Formula & Symmetry & measured & Method & Result \\
\hline
Ba₄F₄BrClI₂ & I4mm, No. 107 & - & r2SCAN meta-GGA & shear modulus (Hill average) 15.27 GPa; Young's modulus (Hill average) 38.99 GPa; highest zone-centre vibration of the computed cell 297.5 cm⁻¹; energy of mixing from Ba2F2BrI and Ba2F2ClI in the P4mm structure 1.083 meV/atom; Poisson's ratio (Hill average) 0.277; longitudinal speed of sound in a polycrystal 3.152 km/s \\
CsRbGa2S4 & C2 & - & DFT (PBE) & shear modulus (Hill average) 6.18 GPa; Young's modulus (Hill average) 16.14 GPa \\
Eu₃Zn₆As₄P₂ & C2/m, No. 12 & - & MACE-MPA-0 (machine-learned potential) & shear modulus (Hill average) 32.45 GPa; Young's modulus (Hill average) 82.78 GPa; highest zone-centre vibration of the computed cell 269.1 cm⁻¹; energy of mixing from EuZn2P2 and EuZn2As2 in the P-3m1 structure 1.656 meV/atom; Poisson's ratio (Hill average) 0.276; longitudinal speed of sound in a polycrystal 4.086 km/s \\
ZrTiSiGe & P21/m & - & PET-MAD-S 1.6 (machine-learned potential) & shear modulus (Hill average) 75.40 GPa; Young's modulus (Hill average) 188.5 GPa \\
SnSi3Ge3C & Cm & - & PET-MAD-S 1.6 (machine-learned potential) & shear modulus (Hill average) 47.72 GPa; Young's modulus (Hill average) 120.0 GPa; highest zone-centre vibration of the computed cell 621.4 cm⁻¹; Poisson's ratio (Hill average) 0.257; Vickers hardness (empirical estimate) 7.205 GPa; longitudinal speed of sound in a polycrystal 5.653 km/s \\
rock-salt scandium mononitride & - & - & r²SCAN+D3(BJ) & shear modulus (Hill average) 173.6 GPa; Young's modulus (Hill average) 411.7 GPa; elastic constant C11 435.3 GPa; elastic constant C12 110.1 GPa; elastic constant C44 181.3 GPa; Poisson's ratio (Hill average) 0.186 \\
WV₃O₈ & Pmm2, No. 25 & - & PET-OMat-S (machine-learned potential) & shear modulus (Hill average) 29.30 GPa; Young's modulus (Hill average) 80.29 GPa; Poisson's ratio (Hill average) 0.370 \\
zinc-blende gallium(III) nitride & - & C11 285 GPa (4.7 K, picosecond acoustics); GaN (F-43m): Young's modulus 293 GPa (film, Berkovich nanoindentation), C12 149 GPa (film, 515 nm, 295 K, surface Brillouin scattering), C44 157.7 GPa (film, 515 nm, 295 K, surface Brillouin scattering); GaN (P63mc): shear modulus 120 GPa (isotropic average) & PET-OMAD-S (machine-learned potential) & shear modulus (Hill average) 99.98 GPa; Young's modulus (Hill average) 252.9 GPa; elastic constant C11 260.4 GPa; elastic constant C12 138.8 GPa; elastic constant C44 139.5 GPa \\
PtNiAl₃ & P3m1, No. 156 & - & MACE-MPA-0 (machine-learned potential) & shear modulus (Hill average) 75.24 GPa; Young's modulus (Hill average) 192.9 GPa; elastic constant C11 226.9 GPa; elastic constant C12 95.38 GPa; elastic constant C13 97.33 GPa; elastic constant C33 304.1 GPa \\
ordered Hf₀.₅Zr₀.₅O₂ & I4̄m2, No. 119 & - & MACE-MPA-0+D3(BJ) (machine-learned potential) & shear modulus (Hill average) 35.68 GPa; Young's modulus (Hill average) 99.76 GPa; elastic constant C11 290.1 GPa; elastic constant C12 106.1 GPa; elastic constant C13 122.4 GPa; elastic constant C33 202.4 GPa \\
MnFe₂Ni₃ & P2/m, No. 10 & - & MEAM (force field) & shear modulus (Hill average) 38.65 GPa; Young's modulus (Hill average) 107.9 GPa; Poisson's ratio (Hill average) 0.395; longitudinal speed of sound in a polycrystal 5.218 km/s; transverse speed of sound in a polycrystal 2.171 km/s; elastic Debye temperature 323.3 K \\
YScN₂ & P4/mmm, No. 123 & - & SevenNet-0+D3(BJ) (machine-learned potential) & shear modulus (Hill average) 102.2 GPa; Young's modulus (Hill average) 261.2 GPa; elastic constant C11 330.6 GPa; elastic constant C12 136.2 GPa; elastic constant C13 124.3 GPa; elastic constant C33 336.6 GPa \\
HfTiO4 & Pmc21 & - & MACE-MPA-0+D3(BJ) (machine-learned potential) & shear modulus (Hill average) 25.89 GPa; Young's modulus (Hill average) 70.79 GPa \\
Mg2Pt3O8 & R-3m & - & SevenNet-l3i5 (machine-learned potential) & shear modulus (Hill average) 31.33 GPa; Young's modulus (Hill average) 86.31 GPa; elastic constant C11 219.6 GPa; elastic constant C12 99.28 GPa; elastic constant C13 58.52 GPa; elastic constant C33 194.5 GPa \\
ordered Mg₀.₅Zn₀.₅I₂ & P2/m, No. 10 & - & PET-OMAD-S+D3(BJ) (machine-learned potential) & shear modulus (Hill average) 16.82 GPa; Young's modulus (Hill average) 41.78 GPa; Poisson's ratio (Hill average) 0.242 \\
TaTiMo₁₀ & I4/mmm, No. 139 & - & EAM (force field) & shear modulus (Hill average) 111.9 GPa; Young's modulus (Hill average) 290.8 GPa; highest zone-centre vibration of the computed cell 283.3 cm⁻¹; energy of mixing from TiMo5 and TaMo5 in the P4/mmm structure 8.804 meV/atom \\
Hf8Al3Ge & P422 & - & PET-OMat-S (machine-learned potential) & shear modulus (Hill average) 60.81 GPa; Young's modulus (Hill average) 154.9 GPa; highest zone-centre vibration of the computed cell 392.5 cm⁻¹; energy of mixing from Hf2Ge and Hf2Al in the I4/mcm structure -16.42 meV/atom; Poisson's ratio (Hill average) 0.274; longitudinal speed of sound in a polycrystal 4.234 km/s \\
Al2PAs & Pmn21 & - & GFN1-xTB (tight binding) & shear modulus (Hill average) 33.38 GPa; Young's modulus (Hill average) 86.18 GPa; Poisson's ratio (Hill average) 0.291; Vickers hardness (empirical estimate) 5.040 GPa; longitudinal speed of sound in a polycrystal 6.050 km/s; transverse speed of sound in a polycrystal 3.285 km/s \\
ordered Sn₀.₆₂₅Si₀.₃₇₅ & P4̄3m, No. 215 & - & r2SCAN meta-GGA & shear modulus (Hill average) 36.37 GPa; Young's modulus (Hill average) 89.90 GPa; highest zone-centre vibration of the computed cell 333.1 cm⁻¹; energy of mixing from Si and Sn in the Fd-3m structure 142.2 meV/atom \\
ordered TaW₀.₅Mo₀.₅ & Immm, No. 71 & - & EAM (force field) & shear modulus (Hill average) 97.72 GPa; Young's modulus (Hill average) 257.4 GPa; Poisson's ratio (Hill average) 0.317; longitudinal speed of sound in a polycrystal 4.786 km/s; transverse speed of sound in a polycrystal 2.478 km/s; elastic Debye temperature 322.9 K \\
Cd3ZnTe2Se2 & Cmm2 & - & SevenNet-0 (machine-learned potential) & shear modulus (Hill average) 12.33 GPa; Young's modulus (Hill average) 33.60 GPa; highest zone-centre vibration of the computed cell 167.3 cm⁻¹; energy of mixing from Cd3ZnSe4 and Cd3ZnTe4 in the P-43m structure 9.742 meV/atom; Poisson's ratio (Hill average) 0.362; longitudinal speed of sound in a polycrystal 3.245 km/s \\
Ta3Ge5Si & C2 & - & PET-OMAD-S (machine-learned potential) & shear modulus (Hill average) 110.7 GPa; Young's modulus (Hill average) 270.9 GPa \\
ordered Sb₂Se₀.₅STe₁.₅ & P1, No. 1 & - & PET-OMAD-S+D3(BJ) (machine-learned potential) & shear modulus (Hill average) 21.19 GPa; Young's modulus (Hill average) 55.24 GPa; highest zone-centre vibration of the computed cell 231.4 cm⁻¹; energy of mixing from Sb4S3Te3 and Sb4Se3Te3 in the P1 structure 0.774 meV/atom \\
ordered Sn₀.₂Ge₀.₈Te & R3m, No. 160 & - & DFT-LDA & shear modulus (Hill average) 31.93 GPa; Young's modulus (Hill average) 77.22 GPa; elastic constant C11 104.2 GPa; elastic constant C12 20.13 GPa \\